Computed values

When S vacancy in Mg2TeS (P3m1) is calculated with HSE06 (remark: further charges may be stable), the transition level ε(0/+2) measured from the VBM is 1.21 eV and the transition level ε(0/+2) measured down from the CBM is 1.19 eV. We ran r²SCAN+rVV10 with HSE06 band edges on Sc2Te3 (Fddd) and found that its p-type Fermi-level pinning energy relative to the valence band maximum is -0.33 eV and its depth of the n-type pinning level below E_C is -0.63 eV. When the (010) surface of Y2GaTe (Cmcm) (ending in Te over Y) is calculated with r²SCAN+rVV10, the work function φ is 3.57 eV. When tetragonal InAlP2 (P-4m2) is calculated with r2SCAN, the ΔH_f is -0.55 eV atom⁻¹. When Si replacing Sb in cubic Ba4Sb6O19 (I23) (at the allowed chemical potentials that minimize its formation energy) is calculated with r²SCAN with HSE06 band edges (remark: further charges may be stable), the energy of defect formation with the Fermi level at the gap centre is 2.87 eV. When a S-on-Ga antisite in α′-Ga2S3 (Cc) (at (0, 0.07, 0), Wyckoff 4a) is calculated with HSE06, the transition level ε(+2/+3) measured from the VBM is 0.09 eV, the transition level ε(+2/+3) measured down from the CBM is 2.85 eV, the transition level ε(-1/0) measured from the VBM is 0.97 eV, the transition level ε(-1/0) measured down from the CBM is 1.98 eV, the transition level ε(-3/-1) measured from the VBM is 2.11 eV and the transition level ε(-3/-1) measured down from the CBM is 0.83 eV. We ran r2SCAN on the (11-20) surface plane of NiAs-type PtBi (terminated by PtBi over PtBi) and found that its scalar surface stress ½ Tr f (positive if tensile) is 0.6 N/m. When Sr replacing Ag in monoclinic Rb2AgAs3Se6 (P21/c) is calculated with HSE06 (remark: further charges may be stable), the transition level ε(-1/+1) measured from the VBM is 1.44 eV and the transition level ε(-1/+1) measured down from the CBM is 0.70 eV. We ran r²SCAN+rVV10 on the (100) surface plane of orthorhombic Sb2Se3 (Pnma) (terminated by Se over Sb) and found that its scalar surface stress ½ Tr f (positive if tensile) is 0.4 N/m. We ran r²SCAN+U on monoclinic FeB4O7 (P21/m) and found that its ΔE_hull is 7 meV/atom and its crystallographic density D_x is 3.79 g cm⁻³. We ran r2SCAN on the (001) surface plane of monoclinic Mn2Au5 (C2/m) (terminated by a half-occupied layer of Au over Au, Mn, Au, Au and Mn) and found that its surface energy per unit area is 1.32 J m-2. When fergusonite YNbO4 is calculated with r2SCAN, the mean atomic volume is 12.3 Å^3/atom. Experiment gives YNbO4 (C2/c) a volume of 12.22 Å³/atom (diffraction). We ran DD-RSH-CAM on a Sr vacancy defect in triclinic Sr4Hf3SnO12 (P-1) (crystallographic site 2i, (x, y, z) = (0.5, 0.03, 0.25)) and found that its transition level ε(+2/+3) measured from the VBM is 0.96 eV, its transition level ε(+2/+3) measured down from the CBM is 6.31 eV, its transition level ε(-2/-1) measured from the VBM is 2.05 eV and its transition level ε(-2/-1) measured down from the CBM is 5.22 eV. When the (001) surface plane of MgAlCrO4 spinel (Imma) (terminated by a half-occupied layer of Al2O4 over Mg) is calculated with r²SCAN+U, the vertical relaxation of surface aluminum (negative towards the centre of the slab) is -0.35 Å. We ran r²SCAN with HSE06 band edges on Ge replacing Si in cubic Ru2HfSi (Fm-3m) (at the allowed chemical potentials that minimize its formation energy) and found that its energy of defect formation with the Fermi level at the gap centre is -0.06 eV. When the (11-20) surface of Sr3BiO6 (R-3) (ending in O (out of SrO) over O, 2 Sr, O, O, Sr, O, SrO and 2 O and, on the other side, ending in O over Sr, O, Sr (out of SrO) and 2 O) is calculated with r2SCAN, the average surface formation energy is 0.66 J m-2 and the azimuthally averaged mean surface stress (tensile > 0) is 0.1 N/m. When the (10-10) surface of wurtzite AlSb (P63mc) (ending in AlSb over AlSb, from the bulk band edges) is calculated with r²SCAN+rVV10, the electron affinity χ is 3.59 eV. As measured, AlSb (zincblende, F-43m) has an electron affinity of 3.6 eV (300 K). We ran r²SCAN with HSE06 band edges on interstitial Be in orthorhombic ZnBe2S3 (Fdd2) (at the allowed chemical potentials that minimize its formation energy) and found that its defect formation energy of the +2 charge state for E_F at the valence band edge is -1.40 eV, its defect formation energy of the +1 charge state for E_F at the valence band edge is 1.83 eV, its defect formation energy of the 0 charge state for E_F at the valence band edge is 5.27 eV, its defect formation energy of the -1 charge state for E_F at the valence band edge is 8.84 eV and its defect formation energy of the -2 charge state for E_F at the valence band edge is 12.43 eV. We ran r2SCAN on the (100) surface plane of YAG (Y3Al5O12) (Ia-3d) (terminated by a half-occupied layer of YAl over 2 O, from the bulk band edges) and found that its electron affinity χ is 1.79 eV. We ran r²SCAN+rVV10 on the (101) surface of AgCuCdGeSe4 (I-4) (ending in half a plane of Cd over Se, from the bulk band edges) and found that its electron affinity χ is 4.97 eV. We ran HSE06 on the (100) surface of AuGa5Te8 (C2) (ending in half a plane of Te over Ga, from the bulk band edges) and found that its valence band maximum below the vacuum level is 5.19 eV. We ran r2SCAN on the (31-3) surface plane of monoclinic La2Ti3O9 (C2/m) (terminated by a half-occupied layer of O over La2Ti3O3) and found that its average surface formation energy is 1.10 J m-2 and its azimuthally averaged mean surface stress (tensile > 0) is 0.3 N/m. When the (100) surface plane of monoclinic ZrSe2S (P21/m) (terminated by Se over S, from the bulk band edges) is calculated with HSE06, the electron affinity χ is 4.45 eV. We ran r2SCAN on the (001) surface of BaZn2(BO3)2 (P212121) (ending in half a plane of O over Ba, B, O, Zn, 3 O, Zn, BO, BO, Zn, 3 O, Zn, O, B, Ba, 2 O and Ba) and found that its calculated surface bandgap E_g is 3.18 eV. When interstitial Bi in alpha-Bi2Se3 is calculated with DD-RSH-CAM (remark: further charges may be stable), the transition level ε(+2/+3) measured from the VBM is 0.68 eV, the transition level ε(+2/+3) measured down from the CBM is 0.01 eV, the transition level ε(+1/+2) measured from the VBM is 0.69 eV, the transition level ε(+1/+2) measured down from the CBM is 0.00 eV, the transition level ε(0/+1) measured from the VBM is 0.69 eV and the transition level ε(0/+1) measured down from the CBM is 0.00 eV. We ran HSE06 on C replacing As in tetragonal MgAs2 (I4122) and found that its transition level ε(0/+1) measured from the VBM is 0.39 eV, its transition level ε(0/+1) measured down from the CBM is 1.10 eV, its transition level ε(-1/0) measured from the VBM is 0.53 eV and its transition level ε(-1/0) measured down from the CBM is 0.96 eV. We ran HSE06 on interstitial Al in InAl3Sb4 (P-43m) (remark: further charges may be stable) and found that its transition level ε(+2/+3) measured from the VBM is 0.11 eV, its transition level ε(+2/+3) measured down from the CBM is 1.40 eV, its transition level ε(+1/+2) measured from the VBM is 0.34 eV, its transition level ε(+1/+2) measured down from the CBM is 1.17 eV, its transition level ε(0/+1) measured from the VBM is 1.48 eV and its transition level ε(0/+1) measured down from the CBM is 0.03 eV. When Br on Se's site in LaCuSe2 (P21/c) (site 4e at 0.41 0.11 0.72) is calculated with r²SCAN with HSE06 band edges (remark: further charges may be stable), the transition level ε(0/+1) measured from the VBM is 1.71 eV and the transition level ε(0/+1) measured down from the CBM is 0.02 eV. When the (010) surface plane of orthorhombic Y3Cu2 (Cmmm) (terminated by a half-occupied layer of Y over Y and Cu) is calculated with r2SCAN, the surface energy per unit area is 1.18 J m-2. When a disordered solid solution of Y2MoTiO7 (I41/a) is calculated with r²SCAN+U, the ΔH_f is -3.31 eV atom⁻¹. We ran r²SCAN with HSE06 band edges on interstitial Ge in tetragonal GeS2 (I-42d) and found that its transition level ε(0/+2) measured from the VBM is 1.82 eV, its transition level ε(0/+2) measured down from the CBM is 1.88 eV, its transition level ε(-2/0) measured from the VBM is 2.67 eV and its transition level ε(-2/0) measured down from the CBM is 1.03 eV. We ran r2SCAN on Rh and Ru on each other's sites in RhRuS4 (P21/c) (charge: 0) and found that its defect formation energy E_form of a closely spaced antisite pair is 0.08 eV.